Crystal, Symmetry, Case, expt., Functional, Result
La₃Lu₄YO₁₂, Pm, -, -, DFT (PBEsol), "mean linear thermal expansion coefficient at 300 K (full QHA, PBEsol) 8.6 10⁻⁶/K; fraction of the positive thermal expansion canceled by negative-Grüneisen modes at 300 K (PBEsol) 0.0 %"
VMoO2F4, I4/m, -, -, r2SCAN+rVV10, heat of formation -2.75 eV atom⁻¹
TlC₄F, P1, -, -, r2SCAN meta-GGA, density ρ 5.09 g/cc; energy relative to the most stable decomposition products 32 meV per atom; E_coh per atom 6.17 eV atom⁻¹
RbFeVS₄, I-4, -, -, r2SCAN meta-GGA, heat of formation -1.02 eV atom⁻¹
KFe₂F₇, I4/mmm, -, -, r2SCAN+U, magnetic moment 0.00 μ_B/atom
Ca2Si, Fm-3m, compare: elements, "Ca2Si (Pnma): formation enthalpy -168 kJ/mol (powder, 298 K, Knudsen effusion mass spectrometry and microbalance)", BEEF-vdW, energy of formation ΔEf at the BEEF-vdW level -0.443 eV atom⁻¹; BEEF-vdW ensemble standard deviation of the formation energy 0.134 eV atom⁻¹
CaNi₅As₃, Cmcm, -, -, r2SCAN meta-GGA, magnetic moment 0.00 μ_B/atom
CuScS₂, P-3m1, -, -, r2SCAN meta-GGA, density ρ 4.27 g/cc; energy relative to the most stable decomposition products 95 meV per atom; E_coh per atom 4.86 eV atom⁻¹
Tl₂Fe₃O₃(AsO₄)₂, C2, -, -, r2SCAN meta-GGA, density ρ 4.96 g/cc; E_coh per atom 4.39 eV atom⁻¹
AgCaF₅, C2/c, spin-unpolarized, -, r2SCAN meta-GGA, atomic volume 15.4 Å³/atom
LiBa2IO6, Fm-3m, -, -, r2SCAN meta-GGA, atomic volume 13.8 Å³/atom
Bi₂HgTe₃, P-3m1, -, -, r2SCAN+rVV10, density ρ 8.19 g/cc; energy relative to the most stable decomposition products 21 meV per atom; E_coh per atom 2.43 eV atom⁻¹; total DOS at the Fermi energy 0.03 per eV per atom
wurtzite InP, P63mc, -, "InP (P63mc): band gap 1.42 eV (nanostructure, 300 K, photoluminescence); InP (cubic -43m, F-43m): density 4787 kg/m³, or 4.787 g/cm³", HSE06 hybrid DFT, calculated smallest direct gap 1.44 eV; density ρ 4.71 g/cc; energy relative to the most stable decomposition products -255 meV per atom
RbLiMnO₂, I-4m2, -, -, r2SCAN meta-GGA, heat of formation -1.76 eV atom⁻¹
BaNi₄Ge₄, I4/m, -, -, r2SCAN meta-GGA, heat of formation -0.32 eV atom⁻¹
KV₃O₆(SeO₃)₂, P6₃, -, -, r2SCAN+rVV10, calculated smallest direct gap 2.91 eV